Computed values

SiH3(NEt2) adsorbed on Si(100)-(2×1), with one OH and one H on each dimer, and every OH on the same side of the row, coverage 0.85 per nm², intact by HSE06-D3//r²SCAN+rVV10 (remark: not checked against measurements) -> E_ads (negative for stable adsorption) -0.70 eV
Si2N2O (Cmc21), vacancy of Si, net spin 0 μB at charge -2 and 1 μB at charge -3, in a metastable form at charge -2 by DFT-r2SCAN (remark: a lower electronic state was found; such values missed their lab check) -> Franck–Condon energy E_FC in final charge state -2, from the ground-state geometry of initial charge state -3 1.21 eV, Franck–Condon energy E_FC in final charge state -3, from the ground-state geometry of initial charge state -2 3.73 eV
wurtzite Al0.75Sc0.25N with Ga on 33.3% of the cation sites, stress-free, one quasi-random Al20Ga16Sc12N48 cell by DFT (LDA) (remark: the same calculation in r2SCAN+rVV10 missed its lab check) -> k_t^2 12.1 %
gas-phase reaction CH3N(CH3)CH2CHNCH3 → CH3NCHCH2 + N(CH3)2 by a collision-limit estimate on ωB97M-V//PBE0-D3(BJ) with Lindemann falloff (remark: not checked against measurements) -> log10 of the upper-bound first-order rate constant (s⁻¹) at 300 °C under 100 Pa of N2 -5.3
indium and niobium co-doped Hf0.5Zr0.5O2, monoclinic P21/c polymorph, 12.5% and 12.5% of cation sites respectively, stress-free, one quasi-random Hf12Zr12In4Nb4O64 cell by DFT-PBEsol -> direction-averaged clamped-strain static permittivity 21.0, smallest principal value of ε_r^S (static) 16.9, middle principal static relative permittivity at fixed strain 22.3, highest principal component of the static clamped-strain permittivity 23.9
the reaction SiFI2* → SiFI* + I* on Si-terminated CoSi2(111) by RPBE//rev-vdW-DF2 (remark: not checked against measurements) -> reaction energy with each species adsorbed separately -0.34 eV
near-interface N dangling bond with three Ga back bonds for SiO2 on polar-oriented Al0.25Ga0.75N, 1.1 Å into the Al0.25Ga0.75N from interface 2, the N face, (000-1), of Al0.25Ga0.75N against SiO2 by DFT-HSE06 (remark: one site in one model; this method failed its lab check on Si and SiC) -> E_t − E_v (0/-1), Al0.25Ga0.75N 1.99 eV
SiCl3N(C(CH3)(NCH3))(CH3) adsorbed on Si-terminated IrSi(011) (axes b < a < c) by rev-vdW-DF2 (remark: this method missed its lab check on binding energies; a lower, chelated state may have been missed) -> ΔG_ads (harmonic approximation, 200 °C, 10 Pa) 0.19 eV, ΔG_ads (harmonic approximation, 300 °C, 10 Pa) 0.50 eV, ΔG_ads (harmonic approximation, 400 °C, 10 Pa) 0.82 eV
amorphous In-Ga-Zn-O (In:Ga:Zn = 1:1:4), O atom (neighbours Zn at 1.99 Å (which has 4 O), Zn at 2.01 Å (4 O), Zn at 2.11 Å (4 O), In at 2.18 Å (6 O)), defect-free, quenched sample 4 by LAK ΔSCF on r²SCAN geometries (remark: not checked against measurements; a learned potential made the glass) -> O 1s core-level shift (CLS) from the mean O binding energy in the pristine film 0.02 eV
sublimation 1/2 Rh2(C11H19N2)4(s) → RhC22H38N4(g) (C11H19N2 has SMILES CC(C)(C)c1cc(C(C)(C)C)[n-]n1), molecular crystal, space group C2/c, 2 formula units per primitive cell by r²SCAN+rVV10//rev-vdW-DF2 (remark: the same calculation in rev-vdW-DF2 missed its lab check on differences between like compounds) -> electronic energy change on sublimation (no vibrational terms) 334.1 kJ mol⁻¹, molar sublimation enthalpy Δ_subH_m(298 K) 328.5 kJ mol⁻¹
Co(0001) (clean), band of the in-plane vibration of H bonded to three Co (the lower in wavenumber of 2 such; one mode per cell) at the reacting site after the step EtSH → SEt* + H* (EtSH dissociates at a bond to H), 0.8 nm² cell by DFT-PBEsol (remark: such values missed their lab check in r2SCAN+rVV10; the product may have lower forms) -> ν̃_harm 918 cm^-1
intermetallic PtSn4 (Ccce, #68), axes c < a < b by DFT-r2SCAN -> unit-cell edge length a 6.468 Å, unit-cell parameter b 11.508 Å, lattice constant c 6.435 Å; vs experimental value: a = 6.418, b = 11.366, c = 6.384 Å (orthorhombic PtSn4, Ccce setting, diffraction refinement, on the paper's own axes)
polar orthorhombic (Pca21) Hf0.5Zr0.5O2 with In on 3.12% of the cation sites and Ta on 3.12% of the cation sites, stress-free, one quasi-random Hf15Zr15InTaO64 cell, single domain, axis 1 the long one and 3 along the polarization as counted from fluorite by r²SCAN+rVV10 (remark: not checked against measurements) -> stiffness coefficient C11 383 GPa, stiffness coefficient C22 400 GPa, stiffness coefficient C33 387 GPa, stiffness coefficient C23 130 GPa, stiffness coefficient C13 112 GPa, stiffness coefficient C12 149 GPa
hydroxylated m-ZrO2(-111), bridging OH coverage 4.5 nm⁻², tricarbonyl(trimethylenemethane)ruthenium adsorbed on a full inhibitor layer of aniline (bound by aniline + OH* → C6H6N* + H2O; 2.3 per nm²), 1.33 nm² cell, gas at 10 Pa by transition-state theory on r²SCAN+rVV10 (remark: not checked against measurements; with estimated vibrations) -> log10 of the fractional coverage of physisorbed or chemisorbed intact molecules in equilibrium with the gas at 250 °C, not counting reactions -5.0
(010)-oriented monoclinic HfO2 between (110)-oriented tungsten electrodes with an additional 5.6 oxygen atoms per square nanometre, model's 50 Hf atoms bonded to seven O in the monoclinic HfO2(010) in a stack by PBEsol on r²SCAN geometries (remark: atoms' shifts narrowly missed their lab check; one small model of the interface; the shift's zero is unsure by a few tenths of an eV; the frozen core made Hf's shifts 21% too large in test molecules) -> average initial-state Hf 4f core-level shift relative to the mean binding energy 3–5.5 Å from the metal in monoclinic HfO2(010) 0.03 eV, lowest initial-state Hf 4f XPS chemical shift, referenced to the average peak position in monoclinic HfO2(010) between 3 and 5.5 Å from the metal -0.46 eV, maximum initial-state Hf 4f core-level shift relative to the mean line in monoclinic HfO2(010) at 3 to 5.5 Å from the metal 0.36 eV
an isolated pair of neutral Fe and Lu atoms, lowest electronic state found, head-on collision, by centre-of-mass energy by scalar-relativistic MP2 (remark: not checked against measurements; less sure, as one determinant describes the pair poorly; far from CCSD(T), as second order isn't enough) -> classical turning point at 3 eV 1.517 Å, classical turning point at 10 eV 1.374 Å
polar orthorhombic (Pca21) HfO2 with Al on 6.25% of the cation sites and Ta on 6.25% of the cation sites, stress-free, one quasi-random Hf28Al2Ta2O64 cell, uniform polarization reversal with the polar and spacer layers swapping roles by r²SCAN+rVV10 (remark: this method missed its lab check; real films switch at far lower fields) -> intrinsic switching field from the maximum slope of the energy path, forward 11.7 MV/cm, intrinsic coercive field from max. dE/dP along the path, backward switching 11.4 MV/cm
CuCl⁺ formation from gaseous CuFCl⁺ by neutral loss of F by ωB97M-V//ωB97X-D3(BJ) (remark: not checked against measurements; a ground state's spin is unsure) -> D(0 K) 1.71 eV
the Σ17 (530)[001] symmetric tilt grain boundary in bcc W by RPBE (remark: the same calculation in r2SCAN missed its lab check) -> interfacial energy of the grain boundary 2.486 J m-2
dissociation of adsorbed N2H4 into adsorbed NH2NH and H on Mo/N-terminated β-Mo2N(001) by optB88-vdW//rev-vdW-DF2 (remark: not checked against measurements) -> reaction energy with each species adsorbed separately -0.63 eV
indium phosphide, Sn incorporated on the In sublattice (Sn_In), charge +1, atom: P with 1 Sn at 2.53 Å and 3 In at 2.60 Å, 2.5 Å from the defect by HSE06 ΔSCF on r²SCAN geometries (remark: such values missed their lab check, which had only other elements; one k-point can split like atoms by about 0.3 eV) -> P 2p core-level shift (CLS) referenced to the ideal bulk crystal 0.59 eV
α-cristobalite SiO2(101) surface with a single-silanol density of 4.9 nm⁻², reaction O-HfBr3* + H2O → O-HfBr2(OH)* + HBr (co-reactant's ligand exchange; following O-H* + HfBr4 → O-HfBr3* + HBr; the grafted Hf is bonded to one O and one OH of the surface), 1.63 nm² cell by transition-state theory on RPBE//r²SCAN+rVV10 (remark: r2SCAN+rVV10 missed its lab check on barriers; the products lie above the transition state) -> log rate (base 10, s⁻¹ per free site) with the gas at 1 Torr as the initial state, at 200 °C 0.3, log rate (base 10, s⁻¹ per free site) with the gas at 1 Torr as the initial state, at 300 °C 0.8, log rate (base 10, s⁻¹ per free site) with the gas at 1 Torr as the initial state, at 400 °C 1.2, common logarithm of the rate constant in s⁻¹ for the adsorbed reactant to cross the barrier at 100 °C 4.4, common logarithm of the rate constant in s⁻¹ for the adsorbed reactant to cross the barrier at 200 °C 6.5, common logarithm of the rate constant in s⁻¹ for the adsorbed reactant to cross the barrier at 300 °C 7.8
V_O defect in amorphous In-Ga oxide, In/Ga = 1/5, 180-atom sample no. 8 by DFT-r2SCAN (remark: a learned potential made the glass; not checked against measurements) -> migration energy for long-range transport measured from the global-minimum site, charge state +2 1.52 eV
Al(CH3)3 adsorbed on Al/Co-terminated CoAl(110) by rev-vdW-DF2 (remark: this method missed its lab check on binding energies; some starts fell apart, so it may be short-lived) -> ΔG_ads (harmonic approximation, 200 °C, 10 Pa) 0.11 eV, ΔG_ads (harmonic approximation, 300 °C, 10 Pa) 0.40 eV, ΔG_ads (harmonic approximation, 400 °C, 10 Pa) 0.69 eV
diamond (carbon), interstitial O (O_i), neutral, 1e20 defects/cm³ by r²SCAN + T-matrix and Boltzmann transport (remark: this method missed its lab check; rough, as an atom is too loosely held to be harmonic) -> κ_L (300 K, boundary MFP 20 nm) 66.4 W/(m·K), κ_L (300 K, boundary MFP 100 nm) 200 W/(m·K), κ_L (300 K, boundary MFP 1000 nm) 485 W/(m·K)
gas-phase reaction GeMe3(OH) → GeMe2(OH) + Me by a collision-limit estimate on ωB97M-V//PBE0-D3(BJ) (remark: not checked against measurements) -> log10 of the upper-bound first-order rate constant (s⁻¹) in the high-pressure limit at 200 °C -18.2, log10 of the upper-bound first-order rate constant (s⁻¹) in the high-pressure limit at 300 °C -11.8, log10 of the upper-bound first-order rate constant (s⁻¹) in the high-pressure limit at 400 °C -7.3
amorphous In-Ga-Zn-O (In:Ga:Zn = 3:1:1), O atom (neighbours Zn at 1.94 Å (which has 4 O), In at 2.01 Å (5 O), In at 2.10 Å (6 O), Zn at 2.19 Å (4 O); 2.2 Å from the defect) at an O vacancy (charge +2; the missing O was bonded to 2 In, 1 Ga and 1 Zn; nearest metals Zn at 2.1 Å, In at 2.4 Å, Ga at 2.5 Å, In at 2.7 Å and Zn at 3.3 Å) by HSE06 on r²SCAN geometries (remark: such values missed their lab check; a learned potential made the glass; includes a lasting rearrangement of the glass) -> ¹⁷O quadrupole coupling constant (C_Q) 2.90 MHz, electric field gradient asymmetry parameter 0.16
HZO (Pc, #7), Co incorporated on the Hf sublattice (Co_Hf), net spin 2 μB at charge +1 and 3 μB at charge 0, in a metastable form at charge 0 by HISS (remark: the same atoms are lower as another defect; a lower electronic state was found; the host also self-traps holes; such barriers missed their lab check, and real ones can be far lower) -> Marcus barrier for valence-band hole capture by the 0 charge state 0.00 eV
Pca2₁ ZrO2 with 9.38% Ce on the cation sites, stress-free, one quasi-random Zr29Ce3O64 cell, lowest unconstrained path found for polarization reversal in 32 formula units by DFT (LDA) (remark: not checked against measurements) -> barrier height for polarization switching 17.7 meV per formula unit
amorphous In-Ga-Zn oxide (In:Ga:Zn = 1:1:2), Ga atom (bonded to 4 O; 3.47 Å from the defect) at interstitial H (charge +1; as a hydroxyl; nearest metals Zn at 2.6 Å, In at 2.6 Å, In at 2.8 Å, Zn at 2.8 Å and Ga at 3.0 Å) by DFT-r2SCAN (remark: such values missed their lab check; a learned potential made the glass; the sign means little, as η is near 1) -> ⁷¹Ga quadrupolar coupling constant C_Q -14.7 MHz, electric field gradient asymmetry parameter 0.90
a-Ta2O5 slab with 4.7 surface OH per nm², reaction [C4H9S]* + Hf(NMe2)4 → NMe2* + [C4H9S]Hf(NMe2)3 (Hf(NMe2)4 = tetrakis(dimethylamido)hafnium) at a full inhibitor layer of butanethiol (bound by BuSH + OH* → C4H9S* + H2O; 3.1 per nm²), less one molecule per cell,, 1.27 nm² cell, gas at 10 Pa by transition-state theory on ωB97M-V//r²SCAN+rVV10 (remark: not checked against measurements; no saddle was found; one patch of a glass that a learned potential made; the products lie above the transition state; the slab has a lower form; with estimated vibrations) -> log10(r_net / s⁻¹) per site at 150 °C, competing reactions neglected 4.1, log10(r_net / s⁻¹) per site at 250 °C, competing reactions neglected 4.1, log10(r_net / s⁻¹) per site at 350 °C, competing reactions neglected 4.0
amorphous organosilicate dielectric (SiCOH) averaging 0.33 methyl groups per silicon atom (simulated as Si30C10O55H30), one triplet O2 molecule, at one cell's lowest site, centred 2.65 Å from the nearest atom of the undisturbed glass, closest contact O to H 2.66 Å, at rest by r²SCAN+rVV10 (remark: the glass is a bond-switching model; the search can miss sites where the gas takes an electron or reacts) -> Bader charge q_mol of the molecule -0.02 e, fraction of the gas-phase spin moment remaining localized on the molecule 0.99, bond length of the molecule 1.224 Å, maximum displacement d_max of any glass atom 0.09 Å, energy cost of deforming the glass 0.00 eV